Calculated properties

| crystal | space group | case | method | remark | V/N [Å³/atom] | measured |
|---|---|---|---|---|---|---|
| NbTi2Se6 | R-3 | - | rVV10 | - | 22.6 | - |
| B2 CoGa | - | -1% [001] uniaxial strain | SG4 | - | 11.5 | unstrained CoGa (Pm-3m): volume = 11.92 Å³/atom (diffraction) |
| Hf2FeCu | Fm-3m | - | PBEsol | - | 15.6 | - |
| Sn2TiS3Se3 | R3 | - | rVV10 | - | 24.4 | - |
| Nb4Ru | R-3m | - | PET-OMat-S (machine-learned potential) | - | 17.3 | - |
| Co2PdAl3 | P-3m1 | - | vdW-DF2 | - | 13.3 | - |
| ScZrIr2 | P4/mmm | - | PBEsol | - | 16.8 | - |
| BiAsSe | C2/m | at 2 gigapascals | rVV10 | - | 27.7 | - |
| SrZnO2 | R-3m | -2.4% biaxial strain in the (0001) plane | rigid-ion Morse (force field) | doubtful: it relaxed to a cell whose proportions differ from the given one's by over 8% | 18.9 | unstrained SrZnO2 (Pnma): volume = 13.90 Å³/atom (diffraction) |
| Ba2SrIn2As3P | Cm | - | PET-MAD-S 1.6 (machine-learned potential) | - | 29.8 | - |
| TiSi2C3 | Imm2 | - | SevenNet-0 (machine-learned potential) | - | 11.3 | - |
| HfZrSe3Te | P3m1 | -1% biaxial strain in the (0001) plane | rVV10 | - | 26.9 | - |